Formula & Space group & System & Theory & Remark & Result & measured \\
\hline
tetragonal Ti$_{2}$NbBi & P4/mmm & - & PET-OMat-S (machine-learned potential) & - & elastic constant C$_{44}$ 46.35 GPa; ν$_{VRH}$ 0.319; longitudinal sound speed in the polycrystalline material 4.466 km/s; shear sound speed (polycrystalline) 2.302 km/s; Debye temperature from elastic wave velocities 286.5 K & - \\
Cs2H2SSe & Pm & - & r2SCAN & - & hole conductivity effective mass (directional harmonic mean) 1.121 m0 & - \\
rhombohedral BaB$_{2}$GeO$_{6}$ & R-3 & uniaxial [0001] strain of +0.75% & PBEsol & - & volume per atom 11.7 Å3/atom & - \\
Cu2GeS2Se & Imm2 & +1% biaxial strain in the (001) plane & r²SCAN+D3(BJ)-ATM & - & volume per atom 19.2 Å3/atom & - \\
monoclinic HfZr$_{2}$TiO$_{8}$ & Pm & +1% biaxial strain parallel to (001) & PBEsol & without LO-TO splitting & ω$_{max}$(Γ) 954 cm-1 & - \\
tetragonal WNb & P4$_{2}$/mmc & constrained to the WMo lattice & r2SCAN & - & N(E) within ~0.2 eV of E$_{F}$ 0.843 states/eV per atom & - \\
monoclinic Au$_{2}$Ge$_{2}$BiSb & Pm & uniaxial [001] strain of +0.5% & WC & - & N(E) within ~0.2 eV of E$_{F}$ 0.457 states/eV per atom & - \\
cubic Fe$_{2}$InGe & Fm-3m & - & r2SCAN & not the ground state; doubtful & E$_{form}$ 0.44 eV atom⁻¹ & - \\
monoclinic YScIn$_{2}$N$_{4}$ & P2/m & - & HSE06 & - & calculated E$_{g}$ 2.84 eV & - \\
monoclinic HfNbTi$_{2}$C$_{4}$ & P2/m & - & HSEsol+SOC & - & calculated E$_{g}$ 0.00 eV & - \\
tetragonal Cu$_{2}$ZnSnS$_{4}$ & I-4 & uniaxial [001] strain of +3% & HSE06 & - & volume per atom 20.4 Å3/atom & unstrained Cu2ZnSnS4 (I-4): volume = 20.02 Å³/atom (293 K, diffraction) \\
rhombohedral Sc$_{2}$SiTe & R-3m & +2% biaxial (10-10) strain at constant perpendicular cell length & r2SCAN & without LO-TO splitting & ω$_{max}$(Γ) 303 cm-1 & - \\
tetragonal Ti$_{2}$V$_{2}$GeSi & P4mm & - & LDA & - & E$_{form}$ -0.68 eV atom⁻¹ & - \\
tetragonal RbCsMgCl$_{4}$ & I4mm & - & PET-OMat-S (machine-learned potential) & - & E$_{form}$ -2.11 eV atom⁻¹ & - \\
cubic Mn$_{3}$Pt & Pm-3m & +1% biaxial strain parallel to (110) & PBEsol & doubtful & volume per atom 12.0 Å3/atom & - \\
monoclinic Ba$_{4}$AsSe$_{2}$Cl & P2/m & - & PBEsol & - & m$_{e}$* 0.34 m0 & - \\
tetragonal Cs$_{5}$AgCl$_{4}$ & I4/mmm & uniaxial [001] strain of +0.8% & HSE06 & - & calculated E$_{g}$ 1.89 eV & - \\
rhombohedral SiBiTe$_{3}$ & R-3 & - & rVV10 & - & E$_{form}$ -0.16 eV atom⁻¹ & - \\
CsTlO2 & R3m & - & PBEsol & doubtful & orientationally averaged electronic relative permittivity ε$_{r}$,∞ 5.614; Tr(κ$_{L}$)/3 at 300 K 3.490 W/(m K); κ$_{L}$ perpendicular to c at 300 K 4.022 W/(m K); phonon thermal conductivity along the c-axis at 300 K 2.426 W/(m K); isotropic average of the lattice thermal conductivity tensor at 300 K in the absence of isotopic disorder 3.491 W/(m K); long-wavelength index of refraction (isotropic average) 2.369 & - \\
Sc2Se3 & Pnma & +4.5% biaxial strain in the (001) plane & PBEsol & - & ΔE vs. the undeformed cell 33.26 meV/atom; average in-plane stress (tensile positive) 5.359 GPa & - \\
monoclinic ScIn$_{4}$GaN$_{6}$ & C2/m & - & r2SCAN & - & m$_{e}$* 0.12 m0 & - \\
cubic HfZrTa$_{4}$ & F-43m & - & BEEF-vdW & - & N(E) within ~0.2 eV of E$_{F}$ 2.288 states/eV per atom & - \\
hexagonal TaVB$_{4}$ & P6/mmm & (1,1) superlattice & HISS+SOC & - & volume per atom 8.2 Å3/atom & - \\
Ba5In & P4/mmm & +1.2% biaxial strain in the (100) plane & rev-vdW-DF2 & - & N(E) within ~0.2 eV of E$_{F}$ 1.474 states/eV per atom & - \\
chalcopyrite AgAlS$_{2}$ & - & - & HSE06 & - & E$_{form}$ -0.89 eV atom⁻¹ & - \\
Sc2ZrIn & P4/mmm & -2% biaxial strain in the (001) plane & r2SCAN & - & (001) out-of-plane strain 3.025 % & - \\
cubic ZnO & F-43m & - & r2SCAN & - & signed birefringence (n$_{ε}$ − n$_{ω}$) 0.000 & ZnO (hexagonal, P63mc): size of the birefringence = 0.016 (at 589 nm) \\
rhombohedral CdIn$_{2}$SnO$_{6}$ & R-3 & - & SCAN & doubtful & hole conductivity effective mass (directional harmonic mean) 1.680 m0 & - \\
tetragonal Ca$_{2}$La$_{4}$Pd$_{5}$Pt & I4/mmm & - & PBEsol & - & calculated E$_{g}$ 0.00 eV & - \\
V6AlZn & Pm-3 & - & PBEsol+SOC & - & calculated E$_{g}$ 0.00 eV & - \\
monoclinic In$_{2}$SSe$_{2}$ & C2/m & - & LDA & - & volume per atom 24.4 Å3/atom & - \\
orthorhombic Fr$_{2}$Mn$_{2}$BrCl$_{5}$ & Amm2 & - & DD-RSH-CAM & not the ground state & magnetic moment 1.00 μB per atom & - \\